- AlN, sheet: GGA-PBE electron affinity (EA) 2.4 eV
- ZrWC [P3m1]: rev-vdW-DF2 N(E) within ~0.2 eV of E_F 0.549 states/eV per atom, mean Fermi velocity ⟨v_F⟩ 2.161 10⁵ m/s
- zinc-blende CuCl [F-43m], +1% uniaxial strain along [001]: RPBE (remark: without LO-TO splitting) highest-frequency Γ mode without LO–TO splitting 105 cm⁻¹; vs measured: unstrained CuCl (F-43m): highest zone-centre phonon 173 cm⁻¹ (single crystal, 80 K, Raman)
- VNbO4 [Cmmm], +3% biaxial strain in the (010) plane, other dimensions held: GGA-PBEsol N(E) within ~0.2 eV of E_F 0.601 states/eV per atom, spin polarization ratio near the Fermi energy 86.43 %, largest atomic spin magnetic moment 1.320 μ_B, total energy per atom referenced to zero strain 33.09 meV per atom, half-trace of the in-plane stress tensor (compression negative) 15.55 GPa
- B2 AlRu [Pm-3m]: PET-OMat-S (machine-learned potential) isotropic shear modulus μ (Hill approximation) 95.93 GPa, polycrystalline Young's modulus (Hill) 247.2 GPa, elastic stiffness coefficient c11 282.4 GPa, elastic stiffness coefficient c12 151.3 GPa, elastic stiffness coefficient c44 123.8 GPa, VRH Poisson's ratio 0.289; vs measured: shear modulus 106 GPa (polycrystal, experimental column of Table 8), Young's modulus 271 GPa (polycrystal, experimental column of Table 8), Poisson's ratio 0.28 (polycrystal, experimental column of Table 8)
- CoIrNiAl [Pmmm]: GGA-PBEsol crystal density 11.66 g/cm³, mean nearest-neighbour distance 2.559 Å, length of lattice vector a 3.585 Å, b-axis length 3.652 Å, length of lattice vector c 3.663 Å, ⟨d_NN⟩ (Ir site, 12-fold coordination) 2.569 Å
- HfWN2 [P4/mmm]: PW91 (remark: doubtful: it includes the strain energy of another functional's geometry) formation energy per atom -0.9 eV atom⁻¹
- α-Mg3Sb2, +0.5% biaxial strain in the (11-20) plane: PET-OMat-S (machine-learned potential) (remark: without LO-TO splitting) highest-frequency Γ mode without LO–TO splitting 236 cm⁻¹
- W7Ta [P-4m2]: GFN1-xTB (tight binding) elastic stiffness coefficient c11 698.0 GPa, elastic stiffness coefficient c12 103.9 GPa, elastic stiffness coefficient c13 102.0 GPa, elastic stiffness coefficient c33 724.8 GPa, elastic stiffness coefficient c44 0.12 GPa
- Mg2Cd2Zn3O7 [R3m], +2.4% biaxial strain in the (0001) plane, other dimensions held: BLYP+D3 total energy per atom referenced to zero strain 10.93 meV per atom, half-trace of the in-plane stress tensor (compression negative) 5.029 GPa
- trigonal Te, -3% uniaxial strain along [1-100]: PBE+D3(BJ) (remark: without LO-TO splitting) highest-frequency Γ mode without LO–TO splitting 127 cm⁻¹; vs measured: unstrained Te (trigonal, P3121): highest zone-centre phonon 140 cm⁻¹ (300 K, Raman scattering)
- ordered In0.5Al0.25Ga0.25Se0.5Te0.5, freestanding sheet: GGA-PBEsol (remark: doubtful) electron affinity (EA) 4.5 eV